Calculated properties

(11-20) wurtzite zinc selenide surface in P63mc, hexagonal, 6.1 Å film by HSE06@PBE → electron affinity 3.5 eV; vs experimental value: ZnSe (F-43m): electron affinity 4.09 eV (300 K)
LaNi2B2C in I4/mmm, neutral La vacancy, 30-atom cell, from the pure elements by PET-OMat-S (machine-learned potential) → formation energy 4.3 eV
intermetallic Cr3Ga in Pm-3n, cubic by PBEsol → lattice constant a 4.535 Å; vs experimental value: a = 4.65 Å (A15)
CaF2-type nickel disilicide, neutral V_{Si} center, 24-atom cell, Si-rich by PET-OMat-S (machine-learned potential) → formation energy 0.9 eV
Rb3BrI2 in P4/mmm, tetragonal by PBEsol → volume 39 Å³/atom
simple cubic germanium in Pm-3m, cubic, neutral N_{i} center, 32-atom cell by RPBE → density of states within about 0.4 eV of the Fermi level 0.492 states/eV per atom
D022 NbPd3 in I4/mmm, (100) surface, 5.8 Å film by PBEsol → work function 4.7 eV
MoNbCN in P3m1, trigonal by PBE → bulk modulus 324 GPa
InGa2AlAs4 (indium gallium aluminum arsenide) in R3m, rhombohedral, neutral Ga_{i} center, 32-atom cell, from the pure elements by PBE+D3(BJ) (remark: doubtful: it includes the strain energy of another functional's geometry) → formation energy 2.0 eV
CoNiB2 in Amm2, (010) surface, 4.4 Å film by PET-OMat-S (machine-learned potential) → surface energy 2.8 J/m2
RbAgHfTe3 (rubidium silver hafnium telluride) in P21/m, monoclinic, (010) surface plane, 8.3 Å film by HSEsol → calculated band gap 1.8 eV
Ta5NbN6 (tantalum niobium nitride) in Pm, monoclinic, neutral Nb_{Ta} center (site 3 of 5), 24-atom cell by r²SCAN (remark: doubtful) → density of states within about 0.4 eV of the Fermi level 0.105 states/eV per atom
Ti2SeS in Imm2, (100) surface, 8.2 Å film by PBEsol → work function 3.8 eV
3R-molybdenum diselenide in R3m, rhombohedral, isolated sheet, 5 layers by PBE+D3(BJ) → mean distance to the nearest neighbour 2.526 Å, height between the outermost atoms 28.70 Å, mean spacing of the layers 6.339 Å
(110) zircon-type lutetium orthovanadate surface in I41/amd, tetragonal, 4.9 Å film by PBEsol → ionization energy 7.7 eV
TiV3O8 (titanium vanadium oxide) in Cmmm, orthorhombic, Cl_{O} center (site 3 of 3), 1 in 16 by WC → density of states within about 0.4 eV of the Fermi level 0.368 states/eV per atom, spin polarisation near the Fermi level 90.65 %, net spin moment of the cell 7 μB, largest spin moment on one atom 1.204 μB
(100) In5P2As2Sb surface in Imm2, orthorhombic, 8.7 Å film by PBE → electron affinity 4.0 eV
A15 niobium-germanium by PBE → calculated band gap 0.0 eV; vs experimental value: band gap 0 eV (a metal, no gap)
CdZrCSe in P3m1, Hf substituting for Zr, 1 in 9 by HSE06 → calculated widest gap near the Fermi level 1.558 eV, calculated gap between filled and empty levels 1.558 eV
WMo2Ni2 in C2/m, (100) surface, 7.9 Å film by PBE → work function 4.3 eV
Zr3Co2Ni2Si5 (zirconium cobalt nickel silicide) in Pmm2, orthorhombic, Ru_{Co} center (next to 6 Si and 2 Zr), 1 in 4 by MACE-MPA-0 (machine-learned potential) → substitution energy 0.1 eV
W3MoS8 (tungsten molybdenum sulfide) in P-6m2, hexagonal, Sc_{Mo} center, 1 in 4 by r²SCAN+D3(BJ) (remark: doubtful: the moment doesn't fit the electron count, so bands are partly filled on this k-mesh) → net spin moment of the cell 1.994 μB, largest spin moment on one atom 0.337 μB
Sn3HfS4Se2Te2, isolated sheet by PBE → mean distance to the nearest neighbour 2.640 Å, height between the outermost atoms 3.352 Å, lattice constant a 7.549 Å, lattice constant b 13.50 Å, mean distance from Sn to its 6 nearest neighbours 2.749 Å, mean distance from Hf to its 6 nearest neighbours 2.709 Å
intermetallic RuNi in P4/mmm, tetragonal by r²SCAN → density of states within about 0.2 eV of the Fermi level 1.217 states/eV per atom, mean Fermi velocity 4.101 10⁵ m/s
AlNbO4 (aluminum niobate) in Pbcn, orthorhombic, (010) surface plane, 11.3 Å film by PBEsol → ionization energy 6.8 eV
1T-SnSSe, isolated sheet, 5 layers by r²SCAN+D3(BJ) → cleavage energy 0.3 J/m2
galena (lead(II) sulfide), (001) surface plane, 14.7 Å film by LAK → electron affinity 3.1 eV; vs experimental value: PbS (Fm-3m): electron affinity 4.6 eV (300 K)
TiSiC2 in P3m1, trigonal, P_{C} center (site 8 of 8), 1 in 24 by PBE → net spin moment of the cell 0.999 μB, largest spin moment on one atom 0.127 μB
(001) monoclinic silver(I,III) oxide surface, 5.4 Å film by PBE → surface energy 0.8 J/m2
(010) orthorhombic nickel germanide surface, 5.2 Å film by PBE → mean distance to the nearest neighbour 2.333 Å, distance between the film's outermost nuclei 3.359 Å, shortest distance between two atoms 2.330 Å
Ti3Cr2N5 (titanium chromium nitride) in C2/m, monoclinic by LDA → calculated band gap 0.0 eV
ZrSnS2Se2 in Pm, sheet, 1 layer by r²SCAN+D3(BJ) → mean distance to the nearest neighbour 2.599 Å, height between the outermost atoms 3.207 Å, lattice constant a 3.732 Å, lattice constant b 6.534 Å